GGA-PBE run on Ag2TaNbO6 in R3, +2% biaxial strain in the (0001) plane, other dimensions held finished: average nearest-neighbor distance ⟨dNN⟩ = 2.046 angstrom, shortest Nb–X distance (X in the first shell) = 1.915 angstrom, longest center-to-vertex distance in the Nb coordination polyhedron = 2.163 angstrom
GGA-PBE run on FeCuH₄ in Cmmm, #65 finished: density of states N(E) averaged over approximately EF ± 0.2 eV = 0.430 states/eV per atom, spin polarisation in the vicinity of the Fermi level = -63.34 %, largest on-site spin moment = 1.808 μB
HSE06@PBE run on xanthoconite (Ag₃AsS₃), -3% uniaxial strain along [001], other dimensions held finished: calculated band gap Eg = 2.58 eV [lab value: unstrained Ag3AsS3 (R3c): optical gap 2.01 eV (with the transitions taken as indirect, at an unstated temperature, from a Tauc plot)]
PET-OMat-S+D3(BJ) (machine-learned potential) run on MoWS₃Se in P3m1, #156, +3% uniaxial strain along [1-100] finished: ΔE vs. the undeformed cell = 9.428 meV atom⁻¹, applied uniaxial stress (σ > 0 for tension) = 5.550 GPa
mBJ run on ZnHgTe₂ in R3m, #160, +2.4% biaxial strain in the (11-20) plane finished: calculated smallest valence-to-conduction band gap at the same k-point = 0.535 eV
PET-OMAD-S (machine-learned potential) run on Ge₂Si in Imma, #74, +2.25% shear strain between [001] and [100] finished: ΔE vs. the undeformed cell = 1.899 meV atom⁻¹, shear stress τ = 1.228 GPa
r²SCAN run on ZnCdO₂ in Cm, #8, -3% biaxial strain in the (001) plane finished: lattice parameter a = 12.12 angstrom, lattice parameter b = 3.299 angstrom, c lattice constant = 8.451 angstrom, density ρ = 6.367 g/cm^3, average nearest-neighbor distance ⟨dNN⟩ = 2.015 angstrom, shortest O–X distance (X in the first shell) = 1.950 angstrom
GGA-PBEsol run on ilmenite-type SnCaO₃, -0.5% uniaxial strain along [0001] finished: calculated band gap Eg = 3.04 eV [lab value: unstrained SnCaO3 (R-3): band gap 4.4 eV (powder, optical absorption)]
r²SCAN run on Mn₁₁LiO₁₇ in R3m, #160 finished: largest on-site spin moment = 4.420 μB
LDA run on rock-salt ScN, at 20 GPa finished: V/N = 10.0 A^3/atom [lab value: ScN (Fm-3m) at ambient pressure: volume 10.94 Å³/atom (diffraction)]
LDA run on Fe2Pt3Ni3 in Cmmm, at 20 GPa finished: net magnetic moment μ = 1.11 Bohr magnetons per atom
r²SCAN run on InYSc₂O₆ in R3, #146, +1.5% biaxial strain in the (0001) plane finished: calculated band gap Eg = 4.02 eV